Computed values

With HSE06, we obtain for Al$_2$GaIn$_3$Sb$_6$ (space group C2/m, #12) a density of states N(E) averaged over approximately E$_F$ ± 0.4 eV of 0.465 states/eV per atom.
Calculations on AlGe$_2$Sb (space group I$\bar{4}$2d, #122) (under biaxial strain of -0.8% in the (001) plane) with HISS yield an average volume per atom of 26 Å^3/atom.
With PBEsol, we obtain for K5RbOTe2 (space group I4mm) an average volume per atom of 33 Å^3/atom.
Calculations on CdZn4SeTe4 (space group R3m) with LDA yield a hole conductivity effective mass (directional harmonic mean) of 0.184 mₑ.
Calculations on Y2InCu3O6 (space group C2/m) with PBEsol yield a conduction-band effective mass of 0.76 mₑ.
With r2SCAN, we obtain for Ag$_4$NbPt (space group F$\bar{4}$3m, #216) a lowest optical-branch frequency at the BZ center (negative for an imaginary mode) of -52.73 cm-1.
With rVV10, we obtain for Ga6Se5S (space group P3m1) (+0.8% uniaxial strain along [1-100]) (remark: without LO-TO splitting) a highest Γ-point phonon frequency of 302 cm-1.
With HSE06, we obtain for B$_6$GaMn$_2$ (space group R$\bar{3}$m, #166) (remark: without LO-TO splitting) a highest Γ-point phonon frequency of 878 cm-1.
Calculations on CdF$_4$Rb$_2$ (space group I4/mmm, #139) (under biaxial strain of -0.8% in the (001) plane) with r2SCAN+D3(BJ)-ATM yield a strain energy per atom of 0.702 meV atom⁻¹ and an average in-plane normal stress (+ tensile, − compressive) of -0.755 GPa.
With PBEsol+D3(BJ), we obtain for Br$_6$InRbZn (space group P312, #149) a ΔH$_f$ of -1.3 eV atom⁻¹.
Calculations on Au$_4$HfSc (space group P4/mmm, #123) with HSE06 (remark: without LO-TO splitting) yield a highest Γ-point phonon frequency of 237 cm-1.
When C (phase not stated) is measured, the band gap is 5.5 eV (indirect). Calculations on rhombohedral graphite (C) (space group R-3m) with TM yield a calculated VBM–CBM gap of 0.0 eV.
With r2SCAN, we obtain for AgAu$_2$CaZn$_2$ (space group P$\bar{3}$m1, #164) a density of 9.775 g/cc, a mean distance to the closest neighbouring atom of 2.737 Å, an a of 4.481 Å, a lattice parameter c of 6.572 Å and an average distance from the Ca site to its 14 nearest neighbors of 3.233 Å.
With HSE06, we obtain for Al$_3$AsPSb (space group Cm, #8) a calculated VBM–CBM gap of 1.5 eV.
As measured, unstrained ZrC (Fm-3m) has a zone-centre TO phonon of 13 THz (zone-centre optical mode, TO and LO not distinguished). Calculations on rock-salt ZrC (space group Fm-3m) (+2% uniaxial strain along [111], other dimensions held) with HSEsol (remark: without LO-TO splitting) yield a highest Γ-point phonon frequency of 422 cm-1.
With rVV10, we obtain for Ca$_3$N$_3$Nb (space group Cmcm, #63) (remark: doubtful: it includes the strain energy of another functional's geometry) a ΔH$_f$ of -1.2 eV atom⁻¹.
Calculations on Cl$_2$F$_2$PdRb$_2$ (space group Pmm2, #25) with AM05 (remark: doubtful) yield a hole conductivity effective mass (directional harmonic mean) of 2.333 mₑ.
With PET-OMAD-S (machine-learned potential), we obtain for AsMg$_2$P$_3$Si$_2$ (space group C2, #5) a compression modulus of 69 GPa.
Calculations on Ag$_2$BaSi$_2$ (space group I4/mmm, #139) with optB86b-vdW yield a density of states N(E) averaged over approximately E$_F$ ± 0.2 eV of 0.371 states/eV per atom.
With PBEsol, we obtain for CuTi$_2$ (space group I4/mmm, #139) (remark: without LO-TO splitting) a highest Γ-point phonon frequency of 295 cm-1.
With r2SCAN, we obtain for Al$_4$Co$_3$Pt (space group R3, #146) a net spin moment of 0.3 μB/atom.
When unstrained CuAlO2 (P63/mmc) is measured, the volume is 9.99 Å³/atom (diffraction). With PBEsol, we obtain for 2H-CuAlO2 (space group P63/mmc) (-1.2% biaxial strain in the (11-20) plane) an average volume per atom of 10 Å^3/atom.
With r2SCAN-L, we obtain for Sr3Be3SbAs2H3 (space group R3) an average volume per atom of 17 Å^3/atom.
Calculations on AlBN$_2$ (space group Pmc2$_1$, #26) (under biaxial strain of +0.5% in the (001) plane) with PBEsol yield an average volume per atom of 8 Å^3/atom.
With HSE06, we obtain for MgHgTe2 (space group Pmn21) (at 3 GPa) an average volume per atom of 32 Å^3/atom.
With r2SCAN, we obtain for AlInN$_4$Sc$_2$ (space group Pm, #6) (ε_[010] = -1%, uniaxial) a largest N–ligand distance in the first coordination shell of 2.207 Å and an average lateral strain of 0.387 %.
With HSE06, we obtain for α-Zn2V2O7 (space group C2/c) (-1.5% uniaxial strain along [001]) a calculated VBM–CBM gap of 4.2 eV.
Calculations on Ca$_2$N$_2$Pd (space group I4/mmm, #139) with r2SCAN yield a ΔH$_f$ of -0.6 eV atom⁻¹.
Calculations on ZnPt2In (space group Pmm2) (-0.5% biaxial strain in the (010) plane) with LDA (VWN) yield a calculated VBM–CBM gap of 0.0 eV.
With HISS, we obtain for CoIr$_5$ (space group P4/mmm, #123) an average volume per atom of 14 Å^3/atom.
With MACE-MPA-0 (machine-learned potential), we obtain for Ca2MgSe3 (space group Cc) a transverse acoustic velocity v$_T$ in polycrystalline form of 1.544 km/s and a Θ$_D$ (elastic) of 162.9 K.
Calculations on La$_3$RuZn$_2$ (space group P4/mmm, #123) with r2SCAN yield an a of 3.634 Å, a lattice parameter c of 11.45 Å, a density of 7.125 g/cc, a mean distance to the closest neighbouring atom of 3.145 Å, a shortest Ru–neighbor distance in the first coordination shell of 3.094 Å and a largest Ru–ligand distance in the first coordination shell of 3.094 Å.